DFT results

With r2SCAN, we obtain for Br2Li4O in I4/mmm, no. 139 a computed minimum direct band gap of 5.597 eV.

Calculations on S4TaTl3 in I-43m, no. 217 with r2SCAN yield a computed minimum direct band gap of 2.951 eV. Measurements on it find a band gap of 2.6 eV.

Calculations on AgBa2CuF2Te2 in P-4m2, no. 115 (at 1 gigapascals) with PBEsol yield a computed minimum direct band gap of 1.274 eV.

Calculations on GaAl2N3 in P63mc (+1% biaxial strain in the (0001) plane) with PBEsol+D3 yield a computed minimum direct band gap of 3.210 eV. As measured, GaAl2N3 (alloy, P63mc) has a band gap of 4.87 eV (film, optical transmittance and reflectance).

Calculations on ordered Cd0.25Hg0.25Zn0.5S in P-42m, no. 111 (strained +1.8% in shear between [110] and [001]) with PBEsol yield a computed minimum direct band gap of 0.891 eV.

With AM05, we obtain for Mg3ZnO4 in Cmmm a computed minimum direct band gap of 3.303 eV.

Calculations on ordered CuBS1.5Se0.5 in C2, no. 5 with HSE06 yield a computed minimum direct band gap of 2.595 eV.

With v2-sregTM, we obtain for Cl6Rb2Zr in R-3, no. 148 ((11-20)-plane biaxial strain: +2.4%) a computed minimum direct band gap of 3.675 eV.

Calculations on ordered Al2Se1.5S1.5 in Cm, no. 8 (+1% uniaxial strain parallel to [001]) with HSE06+D3(BJ) yield a computed minimum direct band gap of 2.378 eV, an energy relative to the unstrained structure of 0.711 meV per atom and a stress along the uniaxial loading direction (positive for tension) of 1.129 GPa.

Calculations on half-Heusler GePtTi ((110)-plane biaxial strain: +1.5%) with evGW0@r2SCAN yield a computed minimum direct band gap of 2.202 eV.

Calculations on ordered Sc0.6Al0.4N in R-3m, no. 166 ((0001)-plane biaxial strain: +2%) with r2SCAN-L yield a computed minimum direct band gap of 1.905 eV.

With HSE06, we obtain for InPOS3 in P1 (on the lattice of GaPOS3) a computed minimum direct band gap of 3.876 eV.

With r2SCAN, we obtain for AsGaN2Sb2 in P3m1, no. 156 a computed minimum direct band gap of 0.776 eV.

Calculations on BaS3 in P-421m, no. 113 with HSE06 yield a computed minimum direct band gap of 2.487 eV. In the lab, BaS3 (P-421m) shows an optical gap of 2.6 eV (give or take 0.1, at room temperature, from a Tauc plot of transmittance, on a polycrystalline film).

With PBEsol, we obtain for ordered Mg0.5Zn0.5S0.5Se0.5 in P-4m2, no. 115 a computed minimum direct band gap of 2.032 eV.

Calculations on SrO2 in Immm with r2SCAN yield a computed minimum direct band gap of 2.809 eV.

With SOGGA11-X, we obtain for B20 OsSi a computed minimum direct band gap of 2.909 eV. Experimentally, OsSi (P213) has a band gap of 0.34 eV (cubic).

Calculations on La2O4SeTeY2 in Amm2, no. 38 ((001)-plane biaxial strain: +1%) with LC-ωPBE yield a computed minimum direct band gap of 7.514 eV.

With HSE06, we obtain for O6Pb3Sn in R-3, no. 148 a computed minimum direct band gap of 2.451 eV.

Calculations on Ag2Au2O4PbSn in C2, no. 5 with LDA yield a computed minimum direct band gap of 0.904 eV.

With HSE06, we obtain for BaSr2TiSn2O9 in P3m1 a computed minimum direct band gap of 4.960 eV.

With HSE06, we obtain for AlBN2 in P-4m2, no. 115 (at 2.5 gigapascals) a computed minimum direct band gap of 4.457 eV.

Calculations on Sr6Bi3IBr2 in C2/m (+3% biaxial strain in the (001) plane) with HSE06 yield a computed minimum direct band gap of 1.364 eV, an energy relative to the unstrained structure of 9.869 meV per atom and a mean in-plane stress σ∥ (positive = tensile) of 1.292 GPa.

Calculations on HgN2 in C2/m, no. 12 with r2SCAN+rVV10+SOC yield a computed minimum direct band gap of 0.358 eV.

With LDA, we obtain for MgHgO2 in R-3m (at 8 GPa) a computed minimum direct band gap of 2.172 eV.

With PBEsol, we obtain for zinc blende CdSe in F-43m, no. 216 (+3% uniaxial strain parallel to [110]) a computed minimum direct band gap of 0.396 eV. As measured, unstrained CdSe (sphalerite, F-43m) has a band gap of 1.7 eV (300 K, direct).

Calculations on Cd2HfO6Sn in R3, no. 146 ((0001)-plane biaxial strain: -3%) with GLLB-SC yield a computed minimum direct band gap of 4.167 eV.

With HSEsol, we obtain for ZrAuIn in F-43m a computed minimum direct band gap of 0.896 eV.

With TPSS, we obtain for AsBaO6Sb in P312, no. 149 (at 16 gigapascals) a computed minimum direct band gap of 3.903 eV.

With PBEsol, we obtain for InO7TaY2 in Ama2, no. 40 a computed minimum direct band gap of 3.321 eV.

Calculations on epsilon-InSe (-3% uniaxial strain parallel to [0001]) with HSE06+D3 yield a computed minimum direct band gap of 0.970 eV. When unstrained InSe (P-6m2) is measured, the band gap is 1.31 eV (4 K, near-band-edge photoluminescence peak).

Calculations on CGa4N2O in I-42m, no. 121 (fixed Al4CN2O cell) with r2SCAN yield a computed minimum direct band gap of 2.568 eV.